First-principles data

[DFT-PBE] (001)-oriented NiAl2 surface (Immm, no. 71), thickness t = 16.0 Å: mean nearest-neighbor separation = 2.558 Å, z_max − z_min of the slab's atomic positions = 14.76 Å, minimum interatomic distance = 2.539 Å
[PET-MAD-S 1.6 (machine-learned potential)] Mg3Cd3Zn6Se4S8 (Cm, no. 8): atomic volume = 22.8 Å3/atom
[DFT-PBEsol] Ge9Si5 (Cm, no. 8), As substituting for Si (AsSi) (site 2 of 5), 1/15 substitution: unit cell dimension a = 6.877 Å, b lattice parameter = 3.964 Å, c-axis lattice parameter = 22.70 Å, ⟨dNN⟩ (dopant site, 4-fold coordination) = 2.505 Å, ΔV_atom/V_atom = 0.588 %
[PBE+D3(BJ)] VSnS4 (P2/m, no. 10): unit cell dimension a = 5.419 Å, b lattice parameter = 3.441 Å, c-axis lattice parameter = 6.268 Å, mass per unit volume = 4.232 g/cm^3, mean nearest-neighbor separation = 2.407 Å, conventional unit-cell parameter β = 90.78 degrees
[revPBE] (11-20)-oriented ordered Sc0.5Al0.5N surface (P3m1, no. 156), thickness t = 8.3 Å: electron affinity = 1.59 eV
[DFT-PBE] LaAsTe (Pnma), Se substituting for As, 25% Se: calculated HOMO-LUMO gap = 0.000 eV
[DFT-PBEsol] ordered Ta0.5Nb0.5WSi4 (Cmm2, no. 35): lowest Γ-point phonon frequency excluding acoustic modes (imaginary reported as negative) = 104.3 cm^-1
[DFT-PBEsol] GeSi3 (P3m1), neutral Ge vacancy (site 1 of 3), 48-atom cell (remark: doubtful): net spin magnetisation per cell = 0.161 μ_B, maximum site-projected spin moment = 0.027 μ_B
[DFT-PBEsol] (010)-oriented ordered W0.6Mo0.4 surface (Fmmm, no. 69), thickness t = 4.5 Å: specific surface energy = 3.23 J m-2
[PW91] (10-10)-oriented PbS surface (P63mc, no. 186), thickness t = 7.1 Å: calculated smallest valence-to-conduction band gap at the same k-point = 0.913 eV; vs experiment: bulk PbS (rocksalt, Fm-3m): smallest direct gap = 0.41 eV (300 K)
[DFT-PBEsol] Mg2VBr6 (P-31m, no. 162), Zn substituting for Mg (Zn_Mg), 1/6 substitution: unit cell dimension a = 6.529 Å, c-axis lattice parameter = 5.920 Å, ⟨dNN⟩ (dopant site, 6-fold coordination) = 2.619 Å, ΔV_atom/V_atom = -0.718 %
[r2SCAN+D3(BJ)] (10-10)-oriented ordered W0.5Mo0.5N surface (P-3m1, no. 164), thickness t = 9.8 Å: calculated E_gap = 0.00 eV
[DFT-PBE] ferrite (Fe): density of states within about 0.4 eV of the Fermi energy = 0.934 states/eV per atom, electron spin polarization in an energy window around EF = 31.61 %, maximum site-projected spin moment = 2.183 μ_B, Drude plasma energy ħω_p averaged over directions = 6.720 eV, orientation-averaged ρλ product = 5.388 10⁻¹⁶ Ω m²; vs experiment: ordered moment = 2.22 μB (bcc, for Fe, polarised neutron diffraction), plasma energy = 4.1 eV
[DFT-PBEsol] ordered W0.25Mo0.75SSe (P3m1, no. 156), P substituting for Se (PSe) (site 4 of 4), x_P = 25% (remark: doubtful): net spin magnetisation per cell = 0.002 μ_B, maximum site-projected spin moment = 0.001 μ_B
[MACE-MPA-0+D3(BJ) (machine-learned potential)] Cu2WS2Se2 (Fmm2, no. 42): ΔHf = -0.35 eV per atom
[DFT-PBE] (010)-oriented TiNbO4 surface (Cmmm, no. 65), thickness t = 13.7 Å: specific surface energy = 0.41 J m-2
[DFT (LDA)] (11-20)-oriented GaAl2P3 surface (P3m1, no. 156), thickness t = 3.8 Å: specific surface energy = 0.87 J m-2
[PBE+D3(BJ)] 1T-PtSe2 (P-3m1), sheet, 1 layer: calculated E_gap = 1.34 eV; vs experiment: PtSe2 (1T monolayer, P-3m1): band gap = 1.9 eV (monolayer, film, 8.5 K, scanning tunneling spectroscopy)
[DFT (LDA)] SiO2 (Cc), (010) surface, 4.4 Å film: E_vac − E_VBM = 8.57 eV; vs experiment: SiO2 (amorphous): ionisation energy = 9.4 eV
[TPSS] Bi3SbSe6, neutral Bi vacancy (site 2 of 3) in a sheet, 20-atom cell: maximum site-projected spin moment = 0.124 μ_B
[DFT-PBEsol] ordered Al0.25Ga0.75N (P-43m, no. 215): bulk modulus = 192 GPa
[DFT-PBE] SnPbS2 (P4/mmm, no. 123): highest Γ-point phonon frequency of the simulation cell = 130.4 cm^-1
[PET-OMat-S (machine-learned potential)] GaAlB4As6 (Cm): GH = 71.41 GPa, aggregate Young's modulus Y (VRH) = 173.0 GPa, highest Γ-point phonon frequency of the simulation cell = 648.6 cm^-1, E_mix (ref. GaAl5As6 and GaB5As6, both Cm) = 57.13 meV per atom
[DFT-PBE] ordered Cd0.5Mg0.25Zn0.25Cl2, nanosheet: electron affinity = 3.82 eV